Simulation summary

tiemannite (HgSe) was studied in r2SCAN0, where its mean atomic volume equals 28.9 A^3/atom. In the lab, it shows a volume of 28.07 Å³/atom (diffraction).
Within DFT-LDA, MgCu2-type Al2Ce is found to have a single-crystal elastic constant C33 of 175 GPa, a single-crystal elastic constant C44 of 33.5 GPa and a single-crystal elastic constant C66 of 33.5 GPa.
Within r2SCAN meta-GGA, CdCl2-type FeCl2 is found to have a mean atomic volume of 22.4 A^3/atom. As measured, it has a volume of 21.91 Å³/atom (diffraction).
Within DFT (PBE), half-Heusler TiNiSn [F-43m] is found to have a longitudinal sound velocity of 5.51 km s⁻¹, a transverse speed of sound of 3.09 km s⁻¹ and a Θ_D of 394 K. Measurements on it find a Debye temperature of 417 K (calorimetric, low-temperature specific heat).
FeBaSi4O10 [P4/ncc] was studied in vdW-DF3-opt2, where its single-crystal elastic constant C33 equals 92.4 GPa, its single-crystal elastic constant C44 equals 19.7 GPa and its single-crystal elastic constant C66 equals 41.3 GPa.
Within BLYP, alpha-NiS [P63/mmc] is found to have a spin magnetic moment μ_S on the nickel atom of 0.71 μ_B. Experimentally, it has an ordered moment of 1.5 μB (B8 (NiAs type), for Ni, at 0 K).
CsCl-type MgY was studied in DFT (PBEsol), where its bulk modulus K equals 42 GPa. In the lab, it shows a bulk modulus of 42 GPa (Voigt average from measured stiffnesses).
cristobalite-type BPO4 was studied in HSE06 hybrid DFT, where its formation enthalpy equals -2.42 eV atom⁻¹.
hcp Cd [P63/mmc] was studied in revPBE+D3, where its longitudinal sound velocity equals 3.15 km s⁻¹, its transverse speed of sound equals 1.61 km s⁻¹ and its Θ_D equals 193 K. When it is measured, the longitudinal speed of sound is 2780 m/s (293 K), the transverse speed of sound is 1.5 km/s (polycrystal, 293 K) and the Debye temperature is 168 K (calorimetric, heat capacity Debye fit).
Ni13Nd3B2 [P6/mmm] was studied in BLYP (remark: in its own antiferromagnetic order; 4f moments left out), where its net magnetic moment μ equals 0.00 μB per atom. Measurements on Ni13Nd3B2 (phase not stated) find a saturation moment per atom of 0.381 μB (4.2 K, at 9 T).
Ba5In4Te4S7 [Imm2] was studied in HSE06+D3, where its formation enthalpy equals -1.54 eV atom⁻¹.
Within vdW-DF3-opt2, Cu2CdSiS4 [Pmn21] is found to have a mean atomic volume of 19.2 A^3/atom. Experimentally, it has a volume of 19.24 Å³/atom (diffraction).
Within RPBE, bytízite (Cu3SbSe3) is found to have a length of lattice vector a of 8.181 Å, a cell parameter along the b axis of 10.722 Å and a length of lattice vector c of 7.132 Å. When it is measured, a = 7.987, b = 10.614, c = 6.837 Å (diffraction, on the paper's own axes).
Within LAK, pyrochlore Y2Ti2O7 [Fd-3m] is found to have a mean atomic volume of 12.0 A^3/atom. In the lab, it shows a volume of 11.70 Å³/atom (293 K, diffraction).
ZrSiO4 [I41/amd] was studied in HSE06 hybrid DFT, where its calculated band gap equals 6.49 eV. Measurements on it find a band gap of 7.1 eV (estimate from synchrotron-excited luminescence spectra).
Within optB88-vdW, olivine-type Al2BeO4 is found to have a mean atomic volume of 8.3 A^3/atom. Experiment gives it a volume of 8.14 Å³/atom (diffraction).
MgAl2O4 spinel [Fd-3m] was studied in PBE+D3, where its electronic dielectric constant equals 3.08. In experiments on it, the electronic permittivity is 2.96 (square of refractive index).
Within B3LYP, Reuss's bound, as under hydrostatic pressure, smithsonite (ZnCO3) is found to have a bulk modulus K of 116 GPa. When it is measured, the bulk modulus is 124 GPa.
Within r2SCAN with its own U and V, orthorhombic YFeO3 [Pnma] (on the r2SCAN+U structure) is found to have a calculated band gap of 4.04 eV. In experiments on it, the band gap is 2.6 eV (n-type electrode).
monoclinic GeP [C2/m] was studied in HSE06 hybrid DFT (remark: it relaxed far from the starting structure), where its formation enthalpy equals -0.03 eV atom⁻¹. Measurements on it find a formation enthalpy of -21 kJ/mol (298.15 K).
rock-salt YbS was studied in vdW-DF-cx, where its formation enthalpy equals -2.27 eV atom⁻¹. Measurements on YbS (Fm-3m) find a formation enthalpy of -97.9 kcal/mol (298 K).
Within MACE-MPA-0 (a learned potential that was trained on PBE), at its own relaxed structure and not DFT's, Al4W [Cm] is found to have a formation enthalpy of -0.16 eV atom⁻¹.
Within MS2, cubic Laves phase Cr2Zr is found to have a length of lattice vector a of 7.085 Å. Measurements on it find a = 7.207 Å (C15).
Within HSEsol, bcc Fe [Im-3m] is found to have a length of lattice vector a of 2.876 Å. Measurements on it find a = 2.87 Å (approximate).